First-principles data

Within r2SCAN, hexagonal CuNi$_{2}$Ru (P$\bar{6}$m2, hexagonal) (uniaxial [1$\bar{1}$00] strain of -0.75%) is found to have a density of states within about 0.2 eV of the Fermi energy of 1.003 states/eV per atom, a ⟨v$_{F}$⟩ of 3.423 10⁵ m/s, a Drude plasma energy ħω_p averaged over directions of 6.154 eV, a directionally averaged resistivity–mean free path product of 6.457 10⁻¹⁶ Ω m², an E$_{strained}$ − E$_{unstrained}$ of 0.466 meV per atom and a tension-positive uniaxial stress of -1.834 GPa.
Al2WO6 (P-31m) (-2.4% biaxial strain in the (0001) plane) was studied in r2SCAN, where its lowest optical phonon frequency at Γ (imaginary shown as negative) equals 276.5 cm⁻¹, its average ε$_{∞}$ equals 4.822, its long-wavelength index of refraction (isotropic average) equals 2.196 and its n$_{e}$ − n$_{o}$ equals 0.195.
Within LDA, Ta2Co (I4/mcm) is found to have a V/N of 14.7 Å³/atom. In the lab, it shows a volume of 15.49 Å³/atom (diffraction).
monoclinic Mo$_{2}$WSSe$_{5}$ (Cm, monoclinic) was studied in optB86b-vdW, where its V/N equals 20.1 Å³/atom.
K2NiF4-type Rb2MgF4 (I4/mmm) (+2% uniaxial strain along [100]) was studied in HSE06+BSE, where its E$_{b}$ (lowest direct exciton) equals 1.557 eV, its energy of the lowest optically active exciton equals 7.004 eV and its 589 nm refractive index with excitonic contributions included equals 1.501.
tetragonal GaInLi$_{2}$Te$_{4}$ (I$\bar{4}$, tetragonal) (P = 8 GPa) was studied in HSEsol, where its theoretical smallest valence-to-conduction band gap at the same k-point equals 2.639 eV.
Within PET-OMAD-S (machine-learned potential), tetragonal CdNaCsSe$_{2}$ (I$\bar{4}$m2, tetragonal) (remark: without LO-TO splitting) is found to have a highest Γ-point phonon frequency of 242 cm⁻¹.
tetragonal HgPb$_{2}$ZnS$_{4}$ (P$\bar{4}$2m, tetragonal) was studied in HLE16, where its average ε$_{∞}$ equals 5.456 and its long-wavelength index of refraction (isotropic average) equals 2.336.
Sr2F2ClBr (P4mm) (on the lattice of Ba2F2ClBr) was studied in HSE06, where its theoretical E$_{g}$ equals 6.05 eV.
tetragonal Co$_{2}$V$_{2}$SiGe (P$\bar{4}$m2, tetragonal) was studied in HSE06, where its V/N equals 13.1 Å³/atom.
Sr2Mg2Ag4Al3In (Cm) was studied in r2SCAN, where its density of states within about 0.4 eV of the Fermi energy equals 0.372 states/eV per atom, its frequency of the highest optical mode at Γ in the computed cell equals 280.0 cm⁻¹ and its mixing enthalpy with respect to P$\bar{3}$m1 SrMgAg$_{2}$In$_{2}$ and P$\bar{3}$m1 SrMgAg$_{2}$Al$_{2}$ equals 2.830 meV per atom.
cubic RhAuMnHf (F$\bar{4}$3m, cubic) was studied in r2SCAN, where its ΔH$_{f}$ equals -0.54 eV per atom.
Within r2SCAN, triclinic In$_{2}$TlRbSe$_{2}$ (P$\bar{1}$, triclinic) is found to have a V/N of 31.5 Å³/atom.
tetragonal AgNiTe (P4/nmm, tetragonal) (at the lattice parameters of NiCuTe) was studied in r2SCAN, where its density of states within about 0.2 eV of the Fermi energy equals 0.403 states/eV per atom, its Drude plasma energy ħω_p averaged over directions equals 4.929 eV, its bare in-plane plasma frequency ω$_{p}$,ab equals 5.252 eV, its Drude plasma energy ħω_p along the c axis equals 4.212 eV, its directionally averaged resistivity–mean free path product equals 12.55 10⁻¹⁶ Ω m² and its (ρλ)_ab equals 11.13 10⁻¹⁶ Ω m².
Within LDA, rhombohedral ZnMgO$_{2}$ (R$\bar{3}$m, rhombohedral) (uniaxial [0001] strain of +0.8%) is found to have an E$_{strained}$ − E$_{unstrained}$ of 0.551 meV per atom and a tension-positive uniaxial stress of 2.427 GPa.
Within LDA, rhombohedral vanadium disulfide (VS$_{2}$) (R$\bar{3}$m, rhombohedral) ((0001) in-plane biaxial strain of +0.8%) is found to have a density of states within about 0.2 eV of the Fermi energy of 0.772 states/eV per atom, a ⟨v$_{F}$⟩ of 2.870 10⁵ m/s, a largest local magnetic moment (spin contribution) of 0.000 μ_B, an E$_{strained}$ − E$_{unstrained}$ of 1.481 meV per atom and a ⟨σ$_{∥}$⟩ (tension positive) of 1.689 GPa.
Within PBEsol, YAgSn2S4 (P2/m) (+1% uniaxial strain along [001]) (remark: without LO-TO splitting) is found to have a highest Γ-point phonon frequency of 279 cm⁻¹.
Within LDA, rhombohedral Mg$_{2}$Hf$_{3}$ (R$\bar{3}$m, rhombohedral) is found to have a density of states within about 0.2 eV of the Fermi energy of 1.286 states/eV per atom.
Within PBEsol, rhombohedral GaNiPtLa (R3m, rhombohedral) is found to have an electrical resistivity at 300 K of 23.0 μΩ-cm.
Within r2SCAN+D3(BJ), monoclinic Ta$_{2}$Fe$_{2}$Te$_{5}$Se (Pm, monoclinic) is found to have a theoretical E$_{g}$ of 0.00 eV.
Sc4Bi2AsTe (Cmmm) was studied in PET-OMat-S (machine-learned potential), where its lowest optical phonon frequency at Γ (imaginary shown as negative) equals 57.43 cm⁻¹.
monoclinic Ga$_{2}$Cu$_{2}$STe$_{3}$ (C2, monoclinic) was studied in PET-MAD-S 1.6 (machine-learned potential), where its V/N equals 24.9 Å³/atom.
monoclinic Pt$_{8}$La$_{2}$CaSr (C2/m, monoclinic) was studied in r2SCAN, where its average nearest-neighbor distance around Ca (CN = 12) equals 3.252 Å and its average nearest-neighbor distance around Sr (CN = 12) equals 3.268 Å.
Within HSE06, rhombohedral BaB$_{2}$HfO$_{6}$ (R$\bar{3}$c, rhombohedral) is found to have a theoretical smallest valence-to-conduction band gap at the same k-point of 6.539 eV.